DFT results

WSiC₂ [P6₃mc], -1.5% [0001] uniaxial strain | PBE | unit-cell edge length a 3.118 Å | c 11.12 Å | density 8.373 g/cm³ | average nearest-neighbour interatomic distance 1.936 Å | shortest Si–X distance (X in the first shell) 1.883 Å | d_max from Si to its first coordination shell 1.940 Å
Ti (titanium) [Fm3̄m] | TPSS | N(EF) 1.643 states/eV per atom | mean Fermi velocity ⟨vF⟩ 3.542 10⁵ m/s | VRH shear modulus G 40.97 GPa | polycrystalline Young's modulus (Hill) 109.7 GPa | elastic stiffness coefficient c11 141.3 GPa | elastic stiffness coefficient c12 98.60 GPa; vs measured: Ti (hcp, P63/mmc): Young's modulus 116 GPa (293 K); Ti (hexagonal, P63/mmc): shear modulus 44 GPa
InGaN2 [Cm], +1.2% biaxial strain in the (010) plane | PET-OMAD-S (machine-learned potential) | average volume per atom 14 Å^3/atom
ordered Sn₀.₂Si₀.₈C [I4̄m2], under biaxial strain of +3% in the (100) plane, other dimensions fixed | PBEsol | me* 0.30 mₑ
rhombohedral BiFeO3 [R3c], at 2.5 GPa | PBEsol | volume change -2.149 %
LaOs4Sb12 [Im-3], at 8 GPa | PBE | average volume per atom 23 Å^3/atom
MnClI, ultrathin sheet | PBEsol (remark: not the ground state; doubtful) | E_vac − E_VBM 5.4 eV
CoPd [P6̄m2] | PBEsol | free-carrier plasma energy in the c direction 5.936 eV | ⟨ρλ⟩ (orientational average) 6.929 10⁻¹⁶ Ω m² | ρ0λ within the basal plane 6.556 10⁻¹⁶ Ω m² | ρλ figure of merit for c-axis transport 7.820 10⁻¹⁶ Ω m²
Sr4ScNbSe8 [C2/m] | PBE | average volume per atom 29 Å^3/atom
CsNiCl3 [P63/mmc] | vdW-DF-cx | average volume per atom 26 Å^3/atom; vs measured: volume 25.93 Å³/atom (100 K, diffraction)
VWO₅ [Pmm2], biaxial ε∥ = +4.5%, (001) plane | PET-OMat-S (machine-learned potential) | average volume per atom 14 Å^3/atom
wurtzite indium mononitride [P6₃mc], biaxial ε∥ = -0.5%, (112̄0) plane | PW91 | E_strain 0.466 meV/atom | average in-plane normal stress (+ tensile, − compressive) -0.920 GPa